| Compound | Symmetry | Case | Theory | Result | experimental value |
|---|---|---|---|---|---|
| CoSnO3 | #148 | compare: mixture | GGA-PBE | DFT-PBE atomic volume 11.71 A^3/atom; PBE formation energy -1.151 eV/atom; highest PBE-calculated magnetic moment on any atom 2.47 μ_B | - |
| GdO(OH) | #31 | compare: structure | GGA-PBE | DFT-PBE atomic volume 11.63 A^3/atom; PBE formation energy -2.546 eV/atom; highest PBE-calculated magnetic moment on any atom 6.81 μ_B | - |
| half-Heusler YNiBi | - | compare: mixture | GGA-PBE | DFT-PBE atomic volume 22.81 A^3/atom; PBE formation energy -0.692 eV/atom | - |
| LaWO3N | #9 | compare: mixture | GGA-PBE | DFT-PBE atomic volume 14.63 A^3/atom; PBE formation energy -2.317 eV/atom | - |
| ZrIrSi | #62 | compare: elements | GGA-PBE | DFT-PBE atomic volume 16.21 A^3/atom; PBE formation energy -1.125 eV/atom | - |
| cubic K2SiH6 | - | compare: mixture | GGA-PBE | DFT-PBE atomic volume 13.49 A^3/atom; PBE formation energy -0.175 eV/atom | - |
| NaCaC9 | #164 | compare: mixture | GGA-PBE | DFT-PBE atomic volume 12.51 A^3/atom; PBE formation energy -0.006 eV/atom | - |
| cubic Na2WO4 | - | compare: elements | GGA-PBE | DFT-PBE atomic volume 14.09 A^3/atom; PBE formation energy -2.171 eV/atom | volume = 13.59 Å³/atom (298 K, diffraction), formation enthalpy = -370.2 kcal/mol (298 K) |
| TlBCl4 | #2 | compare: structure | GGA-PBE | DFT-PBE atomic volume 36.37 A^3/atom; PBE formation energy -1.010 eV/atom | - |
| Ti2MoSi6 | #21 | compare: mixture | GGA-PBE | DFT-PBE atomic volume 13.93 A^3/atom; PBE formation energy -0.543 eV/atom | - |
| NaMnF4 | #12 | compare: structure | GGA-PBE | DFT-PBE atomic volume 13.88 A^3/atom; PBE formation energy -2.588 eV/atom; highest PBE-calculated magnetic moment on any atom 3.14 μ_B | NaMnF4 (P21/c): volume = 12.81 Å³/atom (diffraction) |
| Mn2CuGa | #129 | compare: mixture | GGA-PBE | DFT-PBE atomic volume 12.76 A^3/atom; PBE formation energy -0.045 eV/atom; highest PBE-calculated magnetic moment on any atom 3.06 μ_B | - |
| K2CaY2Se5 | R3m | compare: mixture | GGA-PBE | DFT-PBE atomic volume 29.22 A^3/atom; PBE formation energy -1.794 eV/atom | - |
| Nb3CN2 | #193 | compare: mixture | GGA-PBE | DFT-PBE atomic volume 10.87 A^3/atom; PBE formation energy -0.917 eV/atom | - |
| GeSiO4 | #146 | compare: mixture | GGA-PBE | DFT-PBE atomic volume 19.68 A^3/atom; PBE formation energy -2.169 eV/atom | - |
| KPbF3 | #161 | compare: mixture | GGA-PBE | DFT-PBE atomic volume 20.85 A^3/atom; PBE formation energy -2.513 eV/atom | - |
| BeCN2 | #119 | compare: structure | GGA-PBE | DFT-PBE atomic volume 9.66 A^3/atom; PBE formation energy -0.427 eV/atom | - |